Simulation summary

vdW-DF-cx run on orthorhombic CuSCN [Pbca] finished: volume = 15.9 Å3/atom; vs lab value: volume = 16.53 Å³/atom (diffraction)
G0W0@r²SCAN, plus r²SCAN's shift by spin-orbit coupling run on iridarsenite (IrAs2) [P21/c], on the r2SCAN structure finished: computed energy gap = 1.17 eV; vs lab value: optical gap = 1.0 eV (298 K, approximate)
r²SCAN0 run on monoclinic Bi2CdS4 [C2/m] finished: lattice parameter along the a axis = 13.131 Å, lattice parameter b = 3.969 Å, c-axis length = 15.061 Å, β = 115.25 °; vs lab value: a = 13.12, b = 3.986, c = 14.623 Å (single crystal, 296.2 K, single-crystal X-ray diffraction, on the paper's own axes)
HSEsol run on monoclinic NaV2O4 [C2/c] finished: computed smallest direct gap = 1.46 eV